Calculated properties

CrMoB8 in No. 12
functional: LDA
V/N: 8 Å³ per atom

Sr2HfRuO6 in No. 12
functional: r²SCAN
DOS within ~0.2 eV of EF: 0.264 states/eV per atom
spin polarization near the Fermi level: -100 %
largest on-site spin moment: 1.477 Bohr magnetons

SmPd2Al2 in No. 139
functional: PBEsol
magnetic moment per atom: 1.2 μ_B/atom

KInP2S7 in No. 5
functional: PBEsol
calculated bandgap: 2.1 eV

Ta3NbC4 in Cmmm, -2% uniaxial strain along [010]
functional: MACE-MPA-0 (machine-learned potential)
energy relative to the unstrained structure: 9.735 meV/atom
σ_uniaxial (tensile > 0): -14.23 GPa

In4PBi3 in Amm2, -0.5% uniaxial strain along [010]
functional: LDA
longest P–neighbour distance in the first coordination sphere: 2.974 Å
strain averaged over the two transverse directions: 0.239 %

MoAl5 in No. 182, +2% uniaxial strain along [0001]
functional: PBEsol
DOS within ~0.4 eV of EF: 0.206 states/eV per atom
energy relative to the unstrained structure: 4.773 meV/atom
σ_uniaxial (tensile > 0): 4.957 GPa

anatase TiO2 in I41/amd, -1.5% uniaxial strain along [001]
functional: PET-OMat-S (machine-learned potential)
remark: without LO-TO splitting
highest phonon wavenumber at q = 0 (without LO–TO splitting): 599 cm^-1
measured: unstrained TiO2 (anatase, I41/amd): highest zone-centre phonon = 639 cm⁻¹ (powder, Raman)